Experimentally, BaAu2 (P6/mmm) has a volume of 27.44 Å³/atom (diffraction). With vdW-DF, we obtain for BaAu₂ (P6/mmm) a volume of 31 Å³/atom. With mTASK, we obtain for cobalt oxyfluoride (P4₁2₁2) (AFM ↑↓↑↓) a largest spin moment on one atom of 2.960 μB. With OFR2, we obtain for BaPdSi (P213) (remark: doubtful: it includes the strain energy of another functional's geometry) an energy of formation of -0.8 eV/atom. With LDA, we obtain for BaIn₂O₄ (R-3m) (remark: doubtful: it includes the strain energy of another functional's geometry) an energy of formation of -2.1 eV/atom. With HSE06, we obtain for Al₄B₂N₂As₃P (P1) (at a pressure of 15 GPa) a lattice constant a of 5.770 Å, a lattice constant b of 5.841 Å, a lattice constant c of 5.841 Å, a density of 4.263 g/cm³, a mean distance to the nearest neighbour of 1.815 Å and a shortest distance from B to its first shell of neighbours of 1.514 Å. With r2SCAN, we obtain for CaOsCoC2 (I-4m2) a density of 7.970 g/cm³, a mean distance to the nearest neighbour of 2.207 Å, a lattice constant a of 3.563 Å, a lattice constant c of 10.28 Å and a mean distance from the Os site to its 4 nearest neighbours of 2.005 Å. Calculations on Rb₃K₂LiAs₂ (R-3m) with r2SCAN yield an energy of formation of -0.5 eV/atom. Calculations on vanadium monoxide (P-62m) (same cell size and shape as TiO) with LDA yield a net moment of 0.4 μB/atom.